## Tl₂CdGeTe₄ in I4̄2m
r2SCAN+rVV10, averaged at 300 K results
avg. mh*: 0.45 m_e

## CaMg₃Si₄O₁₂ in C2
r²SCAN results
ΔEf: -3.1 eV per atom

## pyrochlore Tb₂Sn₂O₇
r2SCANh results
ΔEf: -2.9 eV per atom

## Y₈ZrN₆ in R3̄
r²SCAN results
D_calc: 5.48 g/cm³
energy relative to competing phases: 59 meV atom⁻¹
cohesive energy: 6.01 eV per atom
total DOS at the Fermi energy: 0.32 per eV per atom

## Hf₂N in P4₂/mnm
r2SCAN+rVV10 results
mean atomic volume: 15 Å^3/atom

## ordered Mg₀.₅Zn₀.₅O in P3m1
r²SCAN results
a-axis lattice thermal conductivity at 300 K (r2SCAN, phonon BTE): 51.36 W/m·K
lattice contribution to the thermal conductivity along b at 300 K (Boltzmann transport, r2SCAN meta-GGA): 51.36 W/m·K
c-axis κ_lat at 300 K from first-principles Boltzmann transport (r²SCAN): 36.11 W/m·K
phonon MFP at 50% of cumulative κL at 300 K from the Boltzmann transport equation with r2SCAN: 85.4 nm
isotope-pure κph at T = 300 K, averaged over directions (BTE, r2SCAN): 50.42 W/m·K
proportion of heat-carrying phonon scattering due to four-phonon interactions in an r2SCAN BTE calculation at 300 K: 7.0 %

## Ag₃Au₅ in Cmmm
Eliashberg theory (on r2SCAN's linear response, with PBEsol's spin-orbit correction) results
electronic heat capacity coefficient calculated with r2SCAN, after any correction for spin-orbit interaction: 6.27 mJ/(mol K²)
anisotropic Eliashberg Tc (r2SCAN, with any spin-orbit correction): 0.0 K
λe-ph: 0.21
isotropic Eliashberg Tc (r2SCAN, SOC-corrected where applicable): 0.0 K
λ × mean-squared phonon energy from r2SCAN (SOC correction included, if any): 23 meV²
logarithmic average phonon frequency ω_log: 9.1 meV

## AgCd₂AlS₄ in I4̄2m
r²SCAN results
mean atomic volume: 23 Å^3/atom

## PbSb₂Te₄ in R3̄m
AMSET without the carriers' screening of phonons (r2SCAN's bands fitted to HSE06's, with spin-orbit coupling) results
Seebeck coefficient calculated with AMSET at 600 K and a hole concentration of 10¹⁹ cm⁻³: 252 μV K⁻¹
hole POP scattering rate at 600 K (undoped crystal): 72.1 per ps

## CaLaCrTiO₆ in Pc
HSE06, on the structure from r2SCAN+U results
ε∞ (HSE06): 4.95

## ThAuSi in P6̄m2
r²SCAN results
D_calc: 11.36 g/cm³
energy relative to competing phases: -27 meV atom⁻¹
cohesive energy: 5.53 eV per atom
total DOS at the Fermi energy: 0.76 per eV per atom

## ZnAl2GeN4 in Pmn21
r2SCAN+rVV10, quasi-harmonic to first order results
αV/3 at 300 K (r2SCAN): 3.8 10⁻⁶/K
mean αL (r²SCAN, 300–1000 K): 5.4 10⁻⁶/K
thermodynamic Gruneisen parameter γth at T = 300 K from the r2SCAN meta-GGA: 0.89
r2SCAN thermal pressure coefficient at 300 K: 2.21 MPa/K
coefficient of thermal expansion αa in the a direction at 300 K calculated with r2SCAN: 4.5 10⁻⁶/K
r2SCAN lattice thermal expansion coefficient (1/b)(db/dT) at 300 K: 3.6 10⁻⁶/K

## K₂Zn₆O₇ in Pnnm
HSE06 results
calculated Eg^dir: 2.54 eV

## AgGaO₂(210) surface in Pna2₁
r²SCAN results
remark: may be polar
surface formation energy: 1.0 J m⁻²

## BiCrTeO₆(0001) surface in P3̄1c
r²SCAN results
surface formation energy: 0.8 J m⁻²

## Y3PdO in Cmcm, (010) surface
r²SCAN results
surface formation energy: 1.0 J m⁻²

## Al₂SiTe in I4̄2d
TASK results
calculated Eg^dir − Eg (TASK): 0.00 eV

## Tl₄As₂O₇(001) surface in C2/c
r2SCAN+rVV10 results
surface formation energy: 0.3 J m⁻²

## FeB₂ in Pnma
r²SCAN results
D_calc: 6.06 g/cm³
energy relative to competing phases: 40 meV atom⁻¹
cohesive energy: 5.82 eV per atom

## PtTeO4 in P42/m
r²SCAN results
bulk modulus B0: 27 GPa

## MgBe₂Se₃ in Cmc2₁, temperature: 300
r²SCAN results
maximum directional lattice thermal conductivity at 300 K from the Boltzmann transport equation with r2SCAN: 20.88 W/m·K
isotope-pure κph at T = 300 K, averaged over directions (BTE, r2SCAN): 22.22 W/m·K
proportion of heat-carrying phonon scattering due to four-phonon interactions in an r2SCAN BTE calculation at 300 K: 6.0 %
phonon MFP at 50% of cumulative κL at 300 K from the Boltzmann transport equation with r2SCAN: 178.0 nm
a-axis lattice thermal conductivity at 300 K (r2SCAN, phonon BTE): 18.39 W/m·K
lattice contribution to the thermal conductivity along b at 300 K (Boltzmann transport, r2SCAN meta-GGA): 20.88 W/m·K

## Hg4In5Te in C2/m
r2SCAN+rVV10 results
intermediate principal plasma energy normalized to the largest: 0.99
total solar absorptance of a smooth, flat surface: 20 %
visible light transmission (VLT) at 10 nm film thickness: 19 %
plasmonic quality factor −ε1/ε2 at 633 nm: 1.03
optical reflectance for 633 nm light: 78 %
polarization contrast in reflectance at 633 nm: 3 points

## Ag₂TiIn(331) surface in Fm3̄m
r²SCAN results
remark: perhaps lowered by a distortion
surface formation energy: 1.2 J m⁻²

## Nb6Si5 in Ibam, (101) surface
r²SCAN results
surface formation energy: 2.1 J m⁻²

## BaPdGa(111) surface in P2₁3
r²SCAN results
surface formation energy: 0.8 J m⁻²

## Cr₃Ta₈O₂₄ in Pmm2
r2SCAN+U results
mean free path at which the normalized cumulative κph reaches 0.5 at 300 K in r²SCAN+U BTE calculations: 51.8 nm
four-phonon contribution to the total scattering rate of heat-carrying phonons at 300 K (BTE, r2SCAN+U): 7.3 %

## BaYAgTe₃ in Cmcm
HSE06 results
mean atomic volume: 33 Å^3/atom
expt.: volume = 31.42 Å³/atom (diffraction)

## ZnGaPS in R3m
r2SCAN with independent particles and HSE06's gap, where absorption reaches 1 per μm results
remark: by direct transitions alone, 0.44 eV above the indirect gap
photon energy at which the absorption coefficient reaches 1 μm⁻¹: 3.23 eV

## Zr3WN6 in Cmc21
DD-r2SCANH with spin-orbit coupling results
calculated Eg: 2.6 eV

## alpha-LiFeO2-type LiInO₂
an optimally tuned hybrid with spin-orbit coupling results
calculated Eg: 4.4 eV
expt.: optical gap = 4.0 eV (from a Tauc plot, at an unstated temperature, by diffuse reflectance, on a powder)

## Hf2ZrC3 in P-3m1
r²SCAN results
r²SCAN fraction of the positive part of CTE(300 K) compensated by modes with γi < 0: 0.00 %
r2SCAN full-QHA average linear CTE at 300 K: 5.9 10⁻⁶/K
isochoric thermal pressure coefficient γV over the range 300 to 1000 K from r²SCAN: 4.78 MPa/K

## CsTmS₂ in R3̄m
rev-vdW-DF2 results
mean atomic volume: 28 Å^3/atom